Computed values

At the GW (G0W0 from r²SCAN) level, YLaRbKTeS3 (Pm) shows a calculated band gap of 3.17 eV. According to r2SCAN, Ta4Cr3 intermetallic (I4/mmm) (on the lattice of Ta4Mo3) has a calculated band gap of 0.00 eV. Measurements on unstrained LaRhGe3 (I4mm) find a band gap of 0 eV (a metal, no gap). According to PBEsol, the lanthanum rhodium germanide LaRhGe3 (I4mm) (on the lattice of LaCoGe3) has a calculated band gap of 0.00 eV. At the HSE06 level, Sn2GeS5Se (P3m1) (on the lattice of Sn2PtS5Se) shows a calculated band gap of 0.94 eV. At the evGW0@PBEsol level, ScInZn2Rh2O8 (C2/m) shows a calculated band gap of 2.01 eV. At the rMS-RPBEl level, BeSiN2 (I-42d) shows a calculated band gap of 5.27 eV. At the DD-r²SCANH level, ZnCu2SiS2Se2 (Fmm2) shows a calculated band gap of 2.12 eV. As measured, unstrained SrTa2O6 (orthorhombic, Pnma) has a band gap of 4.4 eV. According to PBEsol, the strontium tantalum oxide SrTa2O6 (P-31m) (on the lattice of BaTa2O6) has a calculated band gap of 4.31 eV. At the evGW@r²SCAN level, the scandium indium selenide ScInSe2 (P63/mmc) (+2% biaxial strain in the (0001) plane, other dimensions held) shows a calculated band gap of 0.77 eV. According to HISS, Ga5InP3As3 (P3m1) has a calculated band gap of 1.35 eV. Experimentally, MgO (Fm-3m) has a band gap of 7.7 eV (rock salt). At the mTASK level, periclase (MgO) shows a calculated band gap of 7.61 eV. At the r2SCAN level, Sc3Al2N5 (R-3m) (+3% biaxial strain in the (0001) plane, other dimensions held) shows a calculated band gap of 0.90 eV. According to r²SCAN+SOC, the strontium tin telluride Sr4SnTe5 (I4/mmm) (-1.5% uniaxial strain along [001]) has a calculated band gap of 0.93 eV. At the HSE06 level, the tungsten arsenide WAs2 (C2/m) (+1% uniaxial strain along [010]) shows a calculated band gap of 0.00 eV. At the r2SCAN level, ordered Mg0.5Cd0.5Ag (Fm-3m) shows a calculated band gap of 0.00 eV. According to PBEsol, NaLuS2 (R-3m) has a calculated band gap of 2.08 eV.